When MoSeTe (space group R3m) is calculated with DFT (LDA), the m_h* (harmonic average over directions) is 1.104 m0.

When Mn-site Cr in CsKMnH6 (space group F-43m) (1 in every 4 substituted) is calculated with DFT-r2SCAN (remark: doubtful), the calculated largest eigenvalue gap in the neighborhood of the Fermi level is 2.302 eV and the calculated E_LUMO − E_HOMO is 0.000 eV.

We ran DFT-PBE on LiMg2 (space group R32) and found that its formation enthalpy is 0.0 eV per atom.

When S substituting for N (site 2 of 2) in ScAl5N6 (space group C2/m) (1 in 18) is calculated with DFT-PBEsol, the substitutional energy is 4.8 eV.

We ran MS2 on Li2TaNbO6 (space group R-3) (remark: doubtful: it includes the strain energy of another functional's geometry) and found that its formation enthalpy is -2.7 eV per atom.

We ran DFT-PBEsol on V substituting for Hf in HfZrN2 (space group P-3m1) (1 in 8) and found that its density of states within about 0.4 eV of the Fermi energy is 0.300 states/eV per atom.

When 1T-SnSSe is calculated with PBE+D3(BJ), the calculated energy gap is 0.8 eV. Experiment gives SnSSe (alloy, P-3m1) a band gap of 1.59 eV (nanostructure, diffuse reflectance).

We ran DFT-r2SCAN on MnRhP4 (space group P2/m) and found that its net magnetization is 0.0 μ_B/atom.

When scheelite-type YAsO4 (space group I41/a) is calculated with mBJ, the calculated largest eigenvalue gap in the neighborhood of the Fermi level is 5.962 eV and the calculated E_LUMO − E_HOMO is 5.962 eV.

When the (11-20) surface of wurtzite AlN (space group P63mc) (6.3 Å film) is calculated with DFT-PBEsol, the conduction band minimum below the vacuum level is 3.2 eV. As measured, AlN (wurtzite, P63mc) has an electron affinity of 1.9 eV (298 K).

When the TiAl(11-20) surface (space group P-6m2) (4.3 Å thick) is calculated with PET-OMAD-S (machine-learned potential), the surface energy is 1.7 J/m^2.

When Sb-site Sn (site 1 of 3) in a sheet of BiSb3Se6 (1 in every 6 substituted) is calculated with rev-vdW-DF2 (remark: doubtful), the E_vac − E_F is 5.4 eV.

When the fluorite-type TiH2(110) surface (7.8 Å thick) is calculated with DFT-PBE, the E_vac − E_F is 3.2 eV.

When In-site Si in alpha-CuInSe2 (1 in every 8 substituted) is calculated with DFT-PBEsol, the substitutional energy is 1.5 eV.

We ran DFT-PBEsol on TiPd2Zn (space group P4/mmm) and found that its density of states within about 0.4 eV of the Fermi energy is 0.853 states/eV per atom.

When a neutral Co vacancy defect in TiCoNi2Si2 (space group Pmc21) (pure-element reservoirs, 24-atom supercell) is calculated with DFT-r2SCAN (remark: doubtful: it includes the strain energy of another functional's geometry), the ΔE_f is 1.2 eV.